Computed values

Within r2SCAN+rVV10, AgNb2F12 (P-1) is found to have a cV(298 K) of 0.589 J g⁻¹ K⁻¹.

Within r2SCAN meta-GGA, gadolinium gallium garnet (GGG) (remark: without LO-TO splitting) is found to have a highest-frequency Γ mode without LO–TO splitting of 734 cm^-1. As measured, it has a highest zone-centre phonon of 740.4 cm⁻¹ (295 K, Raman).